Computed values

We ran r²SCAN+rVV10 on NSe2 [P1] and found that its K_0 is 6 GPa.

When filled skutterudite Ru4CeSb12 is calculated with DFT (r2SCAN), the K_0 is 103 GPa. In experiments on it, the bulk modulus is 96.6 GPa (filled skutterudite, single crystal, 4.2 K, ultrasonic phase comparison).

We ran DFT (r2SCAN) on In12MgCa3 [P4/mmm, No. 123] and found that its K_0 is 42 GPa.

We ran DFT (r2SCAN) on Al2RhNi8Nb [P4/mmm, No. 123] and found that its K_0 is 214 GPa.